- C2SnZr (space group P-4m2, No. 115): DFT-LDA (remark: doubtful: the gap is so narrow that the bands may be inverted) mh* (harmonic average over directions) 0.550 m_e
- BaHf2O6Pb (space group P4/mmm, No. 123): rev-vdW-DF2 (remark: doubtful) mh* (harmonic average over directions) 1.653 m_e
- Y4S5O (space group Cm): DFT (PBE) mh* (harmonic average over directions) 0.536 m_e
- Br2Cl3F3 (space group Cm, No. 8): DFT-LDA (remark: doubtful: it relaxed to a cell whose proportions differ from the given one's by over 8%) mh* (harmonic average over directions) 2.419 m_e
- tetragonal chalcocite (Cu2S), +1% axial strain in the [110] direction: DFT (PBEsol) (remark: doubtful) mh* (harmonic average over directions) 0.944 m_e; vs lab value: unstrained Cu2S (α, orthorhombic): hole mass = 1.8 m_e
- ZrNBr (space group Pmmn), on the lattice of ZrNI: PBE+D3(BJ) mh* (harmonic average over directions) 0.852 m_e
- Hf3O8Zr (space group P-4m2, No. 115): DFT (PBE) (remark: doubtful) mh* (harmonic average over directions) 1.260 m_e
- ferroelectric orthorhombic HfO2, shear strain of +4.5% between the [100] and [010] directions: DFT (PBE) mh* (harmonic average over directions) 1.681 m_e
- alpha-Cl3CsPb: DFT (PBE) mh* (harmonic average over directions) 0.184 m_e
- ZnSiO3 (space group Cm): r2SCAN meta-GGA (remark: doubtful) mh* (harmonic average over directions) 1.435 m_e
- Ba2O6PbZr (space group P4/mmm, No. 123), (001)-plane biaxial strain: -1.2%: rSCAN mh* (harmonic average over directions) 0.566 m_e
- LaNaO4Ti (space group I4mm, No. 107): DFT (PBEsol) (remark: doubtful) mh* (harmonic average over directions) 1.066 m_e
- HfO8Ti3 (space group Cmmm, No. 65): optB88-vdW mh* (harmonic average over directions) 2.546 m_e
- AlN3Sc2 (space group C2/m, No. 12): DFT (PBEsol) mh* (harmonic average over directions) 0.303 m_e
- GeSi5 (space group P3m1, No. 156), (0001) in-plane biaxial strain of +2%, no out-of-plane cell relaxation: GFN1-xTB (tight binding) mh* (harmonic average over directions) 0.342 m_e, energy difference ΔE with respect to the unstrained lattice 10.26 meV per atom, average of the two in-plane principal stresses (tension taken as positive) 3.442 GPa
- InN2Sc (space group P3m1, No. 156): DFT (PBEsol) (remark: doubtful) mh* (harmonic average over directions) 0.567 m_e
- AlGa2InS6 (space group R3, No. 146), [11-20] axis strained by +3%, remaining dimensions unchanged: DFT-LDA mh* (harmonic average over directions) 0.597 m_e, energy difference ΔE with respect to the unstrained lattice 7.795 meV per atom, σ (uniaxial, tension positive) 4.549 GPa
- 3R-S2W, +2% axial strain in the [0001] direction: GFN1-xTB (tight binding) mh* (harmonic average over directions) 0.683 m_e, energy difference ΔE with respect to the unstrained lattice 1.397 meV per atom, σ (uniaxial, tension positive) 1.231 GPa; vs lab value: S2W (single-layer 2H, P63/mmc): hole mass = 0.45 m_e (monolayer, doped, 85 K, ARPES)
- KLaO6Ti2 (space group Fm-3m, No. 225): LDA+U (remark: doubtful) mh* (harmonic average over directions) 1.185 m_e
- Ge4SSe3 (space group Pm, No. 6), -1% axial strain in the [010] direction: DFT (PBE) (remark: doubtful) mh* (harmonic average over directions) 0.499 m_e
- BePdF6 (space group R-3), -1.2% biaxial strain in the (0001) plane: DFT (PBE) mh* (harmonic average over directions) 3.208 m_e, energy difference ΔE with respect to the unstrained lattice 1.352 meV per atom, average of the two in-plane principal stresses (tension taken as positive) -1.048 GPa
- ferroelectric LiNbO3 (space group R3c, No. 161): DFT (PBEsol) mh* (harmonic average over directions) 1.858 m_e
- anatase-type O2Zr, (110)-plane biaxial strain: -1%: DFT (PBE) (remark: doubtful) mh* (harmonic average over directions) 1.163 m_e
- Zn6S2Se3Te (space group P3m1): PBE+D3(BJ)+U mh* (harmonic average over directions) 0.319 m_e
- As5In8P3 (space group Pm, No. 6), Pm-ordered, unlike-pair fraction 46%: r2SCAN meta-GGA mh* (harmonic average over directions) 0.080 m_e, relative energy taking the Amm2 atomic ordering with 42% unlike-species pairs as zero -0.512 meV per atom
- BiHfNaO6Ti (space group F-43m, No. 216): DFT (PBEsol) (remark: doubtful) mh* (harmonic average over directions) 1.593 m_e
- sillimanite (Al2SiO5) (space group Pnma), +1.6% biaxial strain in the (100) plane: DFT (PBEsol) mh* (harmonic average over directions) 2.426 m_e, energy difference ΔE with respect to the unstrained lattice 4.847 meV per atom, average of the two in-plane principal stresses (tension taken as positive) 4.769 GPa
- AlB3N4 (space group Imm2, No. 44), under 1.5 GPa pressure: PBE+D3(BJ) (remark: doubtful) mh* (harmonic average over directions) 1.109 m_e
- GeNbO8SiY (space group I-4m2, No. 119): DFT (PBE) mh* (harmonic average over directions) 2.721 m_e
- GeHfO4 (space group Pnc2, No. 30): LAK (remark: doubtful) mh* (harmonic average over directions) 1.716 m_e
- Ge3N8Si3 (space group Cc, No. 9), (001) in-plane biaxial strain of +3%, no out-of-plane cell relaxation: DFT (PBEsol) (remark: doubtful) mh* (harmonic average over directions) 1.268 m_e
- GaN5Sc3Y (space group R3m, No. 160): r2SCAN meta-GGA mh* (harmonic average over directions) 0.583 m_e